DFT results

B1 hafnium nitride, (001) face, 11.2 Å thick film by DFT (r2SCAN) → work function φ 2.11 eV [observed: HfN (Fm-3m): work function = 3.7 eV]
TaFeP [Pnma], (001) face, 13.7 Å thick film by DFT (LDA) (remark: doubtful) → work function φ 4.14 eV
BAl3N4 [P-43m], Co substituting for B, 1 in 4 by HSEsol → calculated energy of the lowest unoccupied state relative to the highest occupied state 1.235 eV, largest atomic spin magnetic moment 2.870 μ_B
3C-SiC [F-43m], (110) surface, 6.2 Å film, hydrogen-capped by DFT (PBE) → conduction band minimum below the vacuum level 2.72 eV
Fe3NiB2 [Fmm2], (110) face, 3.5 Å thick film by DFT (PBE) → work function φ 4.23 eV
GeCSi4 [P-1], (110) surface, 13.8 Å film by DFT (r2SCAN) → conduction band minimum below the vacuum level 4.77 eV
BN (boron nitride) [Fmm2], two-dimensional crystal, N = 2 layers by rev-vdW-DF2 → cleaving energy 0.37 J m⁻²
ordered Sc0.5In0.5N [P4/mmm], C_N defect (next to 2 In and 4 Sc), 1 of 16 replaced by DFT (PBE) → a-axis length 3.268 Å, lattice parameter c 4.634 Å, doped-site bond distance d_avg, averaged over the 6 nearest neighbours 2.310 Å, volume change per atom 0.533 %
ordered In0.25Ga0.75S [P3m1], V_In⁰ defect, cell size N_atoms = 32 by r2SCAN+D3(BJ) (remark: doubtful: the moment doesn't fit the electron count, so bands are partly filled on this k-mesh) → net spin magnetic moment per cell 0.778 μ_B, largest atomic spin magnetic moment 0.177 μ_B
PdTe2 [P-3m1] by LAK → average DOS within approximately ±0.4 eV of the Fermi level 0.405 states/eV per atom
Ga3AsN2 [Cmc21] by DFT (LDA) (remark: doubtful: it includes the strain energy of another functional's geometry) → formation energy from the elements -0.48 eV/atom
D019 Fe3Ge [P63/mmc] by DFT (LDA) → average DOS within approximately ±0.2 eV of the Fermi level 1.028 states/eV per atom, spin polarization around the Fermi energy -19.50 %, largest atomic spin magnetic moment 1.942 μ_B [observed: ordered moment = 2 μB (hexagonal kagome, Mn3Sn type, for Fe)]
In2AlP2Sb [Imm2], (100) face, 10.5 Å thick film by PBE0@PBE → E_vac − E_VBM 5.63 eV
KO4I [I41/a], (001) surface, 13.0 Å film by DFT (PBEsol) → E_vac − E_VBM 7.77 eV
wurtzite MgO [P63mc], (10-10) surface, 14.3 Å film by DFT (PBE) → conduction band minimum below the vacuum level 2.51 eV [observed: MgO (Fm-3m): electron affinity = 0.85 eV]
ordered NiGe0.5Si0.5 [Pmc21] by DFT (PBEsol) → formation energy from the elements -0.47 eV/atom